First-principles data

Within DFT (PBEsol), monoclinic TaMoCN (Cm, No. 8) is found to have a volume of 10.4 Å³/atom.
Within SevenNet-0 (machine-learned potential), tetragonal ScYAl2As4 (I4/mmm, No. 139) is found to have a volume of 21.4 Å³/atom.
beta-MgCl2 (P-3m1) was studied in SevenNet-0+D3(BJ) (machine-learned potential), where its volume equals 22.5 Å³/atom. Experimentally, it has a volume of 22.68 Å³/atom (diffraction).
Within DFT (PBE), GaP is found to have a volume of 20.9 Å³/atom. As measured, it has a volume of 20.24 Å³/atom (diffraction).